| Crystal | Symmetry | System | Functional | Remark | Result | lab value |
|---|---|---|---|---|---|---|
| In2Ga3As5(11-20) surface | R3m | 6.2 Å thin film | DFT-PBEsol | - | conduction band minimum below the vacuum level 4.71 eV | - |
| beta-trisilicon tetranitride | P6_3/m | Sb_Si defect, substitution level 1/12 | DFT-PBE | doubtful | total spin magnetic moment of the cell 0.499 μB; max. atomic spin moment ms 0.106 μB | - |
| WMoSe2Te2 | P3m1 | Cr_W defect, substitution level 1/4 | rev-vdW-DF2 | doubtful | a 3.412 angstrom; lattice parameter c 13.48 angstrom; average distance from the dopant site to its 6 nearest neighbors 2.570 angstrom; relative change in volume per atom -0.760 % | - |
| NbW6 | Fmmm | - | SCAN | doubtful: the average over energy may be far from the value at the Fermi level itself, and can even change the other way | density of electronic states g(E) within roughly 0.4 eV on either side of the Fermi level 0.423 states/eV per atom | - |
| Pd5Pt3Se8 | P1 | - | DFT-PBEsol | - | E_f -0.31 eV/atom | - |
| C | Fd-3m | (111) surface, 12.3 Å film, hydrogen-capped | DFT-HSE06 | - | ionisation energy 4.17 eV | - |
| PbSbAsO6 | P312 | - | DFT-r2SCAN | - | effective mass of electrons 0.38 m_e | - |
| PbTiBr6 | R3 | two-dimensional structure, 1 ML | DFT-PBEsol | - | ionisation energy 6.78 eV | - |
| SnSi5Ge6 | Pm | neutral V_Si defect (site 2 of 5), supercell of 24 atoms | DFT-PBE | - | theoretical energy of the lowest unoccupied state relative to the highest occupied state 0.000 eV | - |
| HfZrTi2O8 | Cmm2 | - | DFT-r2SCAN | - | a 6.674 angstrom; cell length b 6.687 angstrom; lattice parameter c 6.204 angstrom | - |
| GeSi4C(11-20) surface | P3m1 | 5.4 Å thin film | DFT-PBEsol | - | average distance from each atom to its closest neighbor 2.118 angstrom; extent of the slab's atomic coordinates along the surface normal 4.623 angstrom; minimum atomic pair distance r_min 1.604 angstrom | - |
| Ni8Ge5Si3 | Pm | - | DFT-PBEsol | doubtful: it includes the strain energy of another functional's geometry | E_f -0.40 eV/atom | - |
| WMoSTe3 | P3m1 | neutral V_Te defect (site 3 of 3), 24-atom supercell, referenced to the pure elements | DFT-PBE | doubtful: it includes the strain energy of another functional's geometry | E_form 2.46 eV | - |
| 3C-SiC | F-43m | - | GW (G0W0 from PBE) | - | theoretical band-gap energy 2.24 eV | band gap = 2.3 eV |
| In2GaAlO6 | R3 | Sn substituting for Al, 1 in 4 | DFT-PBE | - | theoretical largest spacing between adjacent energy levels near the Fermi level 1.497 eV; theoretical energy of the lowest unoccupied state relative to the highest occupied state 0.000 eV | - |
| C15 KBi2 | - | - | LAK | doubtful: the k-mesh, or the interpolation on it, may be too coarse | density of electronic states g(E) within roughly 0.4 eV on either side of the Fermi level 0.248 states/eV per atom | - |
| Cs4Ba3Na5 | Amm2 | - | DFT (LDA) | - | average bond length from Na to its 6 closest atoms 3.913 angstrom | - |
| CdAl5 | P2/m | - | WC | - | density of electronic states g(E) within roughly 0.2 eV on either side of the Fermi level 0.390 states/eV per atom | - |
| rocksalt hafnium(III) nitride(110) surface | Fm-3m | 8.0 Å thin film | DFT-PBE | - | surface energy per unit area 2.70 J/m² | - |
| GST-124(10-11) surface | R-3m | 11.0 Å thin film | DFT-PBE | - | workfunction 4.77 eV | - |
| Sb2SeTe2 | - | P_Te defect (3-fold site) in a sheet, substitution level 1/14 | DFT-PBEsol | doubtful | workfunction 4.94 eV | - |
| M'-yttrium orthotantalate | - | neutral V_Y defect, supercell of 24 atoms | DFT-PBE | - | max. atomic spin moment ms 0.428 μB | - |
| 4H hexagonal metallic silver | - | Pt_Ag defect (site 2 of 2), dopant: Pt, 25% | DFT-PBE | - | density of electronic states g(E) within roughly 0.4 eV on either side of the Fermi level 0.357 states/eV per atom | - |
| CoAuSi2 | Pmc2_1 | - | PET-OMat-S (machine-learned potential) | - | softest optical mode frequency at q = 0 (negative if unstable) 46.78 cm^-1 | - |
| SnGeO4(010) surface | Cmmm | 9.8 Å thin film | PBE0@PBE | - | conduction band minimum below the vacuum level 5.74 eV | - |
| Mg2Zn2SeTe3 | Pm | Sb substituting for Te (site 3 of 3), under +2% of biaxial strain in the (001) plane ({0001} on the underlying hexagonal axes), 1 in 12 | DFT-PBEsol | - | a 7.520 angstrom; cell length b 4.413 angstrom; lattice parameter c 7.618 angstrom; average distance from the dopant site to its 4 nearest neighbors 2.717 angstrom; relative change in volume per atom 0.359 % | - |
| Si2CGe | Cm | neutral V_C defect, (10-10) biaxial strain ε = +2% (indexed on the ordered crystal's axes), 32 atoms per cell | DFT-PBE | - | density of electronic states g(E) within roughly 0.4 eV on either side of the Fermi level 0.172 states/eV per atom | - |
| Cd2SeTe | R3m | neutral Se-on-Te antisite, under -1.2% of biaxial strain in the (0001) plane ({111} on the underlying cubic axes), 28-atom cell, from the pure elements | LAK | doubtful: it includes the strain energy of another functional's geometry | E_form -0.64 eV | - |
| MnP-type nickel monosilicide(001) surface | Pnma | 11.2 Å thin film | DFT-PBE | - | average distance from each atom to its closest neighbor 2.284 angstrom; extent of the slab's atomic coordinates along the surface normal 9.934 angstrom; minimum atomic pair distance r_min 2.260 angstrom | - |
| scandium orthotantalate | Cmmm | - | HSE03 | - | theoretical largest spacing between adjacent energy levels near the Fermi level 3.792 eV; theoretical energy of the lowest unoccupied state relative to the highest occupied state 3.792 eV | - |
| WC-type niobium(III) nitride | P-6m2 | C_N defect, biaxial ε∥ = -0.5% on (0001), 3.7% C | DFT-PBE | - | density of electronic states g(E) within roughly 0.4 eV on either side of the Fermi level 0.164 states/eV per atom | - |
| MgZn4S4Se | Cm | P_S defect (site 2 of 4), substitution level 1/12 | DFT (LDA) | - | theoretical largest spacing between adjacent energy levels near the Fermi level 1.546 eV; theoretical energy of the lowest unoccupied state relative to the highest occupied state 0.000 eV | - |